HSE12s gives MnInAl [P42/mmc] (remark: not the ground state) a total magnetic moment per atom of 1.3 μB per atom. GGA-PBEsol predicts that Li2TiF6 (lithium hexafluorotitanate) [Fm-3m] has a lowest zone-center optical phonon frequency (negative if imaginary) of -223.1 1/cm, an average ε∞ of 2.346, a threshold energy for strong absorption (10 per micrometer) of 5.119 eV, an optical reflectance for 589 nm light of 6.164 %, an index of refraction at 589 nm of 1.661 and an extinction coefficient k at 589 nm of 0.000. r2SCAN+rVV10 predicts that Tl3SCl [C2/m] has a mean atomic volume of 30 Å³ per atom. GGA-PBEsol predicts that ordered K0.5Li0.5SnBr3 [R3] (remark: without LO-TO splitting) has a maximum zone-center phonon frequency (no LO-TO splitting) of 190 1/cm. r2SCAN+rVV10 gives ordered Sn2.5Si0.5C [R3m] a mean atomic volume of 22 Å³ per atom. GGA-PBEsol predicts that ordered Cs0.4Rb0.6H [C2/m] has a modulus of rigidity (Hill average) of 6.85 GPa, a Young's modulus (Voigt–Reuss–Hill average) of 16.88 GPa, a Poisson's ratio from the Hill-averaged bulk and shear moduli of 0.233, a polycrystalline longitudinal elastic wave velocity vl of 2.517 km s⁻¹ and a transverse elastic wave velocity in the polycrystal of 1.485 km s⁻¹. DFT-LDA gives Sc3GaO [Pm-3m] (on the lattice of Sc3AlO) a lowest zone-center optical phonon frequency (negative if imaginary) of 144.1 1/cm. LAK gives BaSr3O3 [R3m] a mixing enthalpy with respect to P-43m Ba4O3 and P-43m Sr4O3 of 8.275 meV atom⁻¹. GGA-PBEsol gives Hf2ScN [P63/mmc] a density of states within about 0.2 eV of the Fermi energy of 1.034 states/eV per atom. rVV10 predicts that Al2Ge [P63/mmc] has a lowest zone-center optical phonon frequency (negative if imaginary) of 43.75 1/cm. GGA-PBEsol gives Cd3InGa8 [P-4m2] a density of states within about 0.4 eV of the Fermi energy of 0.388 states/eV per atom and a highest Gamma-point phonon wavenumber of the calculated cell of 227.2 1/cm. MACE-MPA-0 (machine-learned potential) predicts that GdPdZn2Al [Imm2] has a formation enthalpy of -0.5 eV atom⁻¹. DFT-LDA gives NiPbF6 [R-3] a total magnetic moment per atom of 0.3 μB per atom. r2SCAN+rVV10 gives Sc2Pd2Zn [Immm] (lattice parameters set to Sc2Ni2Zn values) a density of states within about 0.2 eV of the Fermi energy of 0.570 states/eV per atom. rVV10 gives Ca2CdBr6 [C2/m] an effective mass of electrons of 0.36 m_e. GGA-PBEsol predicts that CaY2SbN [P4/mmm] has a C33 of 137.9 GPa, a C44 of 48.29 GPa, an intraband plasma frequency ωp (isotropic average) of 4.552 eV, an in-plane Drude plasma frequency of 4.501 eV, a ħω_p,c of 4.652 eV and a product of resistivity and electron mean free path, averaged over directions of 12.98 10⁻¹⁶ Ω m². rVV10 gives Ge3SeS5 [P3m1] (remark: without LO-TO splitting) a maximum zone-center phonon frequency (no LO-TO splitting) of 369 1/cm. r²SCAN gives Ta2WIr [Fm-3m] an electrical resistivity at 300 K of 30 μΩ·cm. DFT-LDA predicts that Sc2LaAl9 [R-3m] has a density of states within about 0.4 eV of the Fermi energy of 0.523 states/eV per atom. DFT-LDA predicts that Ni3Ag2Bi [P-6m2] has a calculated E_gap of 0.0 eV. HSE gives YCuMnGe2 [I-4m2] (-1.5% uniaxial strain parallel to [110]) a density of states within about 0.2 eV of the Fermi energy of 0.305 states/eV per atom, a spin polarization near the Fermi level of -45.61 %, a highest spin moment of any atom of 4.064 μ_B, a strain energy of 1.778 meV atom⁻¹ and an applied uniaxial stress (σ > 0 for tension) of -2.089 GPa. MACE-MPA-0 (machine-learned potential) gives ScRhS [F-43m] a formation enthalpy of -0.9 eV atom⁻¹. GGA-PBEsol predicts that SrCO3 (strontium carbonate) [C2/m] has a mean atomic volume of 13 Å³ per atom. In the lab, SrCO3 (Pnma) shows a volume of 12.76 Å³/atom (diffraction). PET-OMAD-S (machine-learned potential) predicts that Co2SnSi2 [P-3m1] has a C44 of 55.96 GPa, a Poisson's ratio from the Hill-averaged bulk and shear moduli of 0.348, a polycrystalline longitudinal elastic wave velocity vl of 5.645 km s⁻¹, a transverse elastic wave velocity in the polycrystal of 2.728 km s⁻¹ and a ΘD (elastic) of 381.2 K.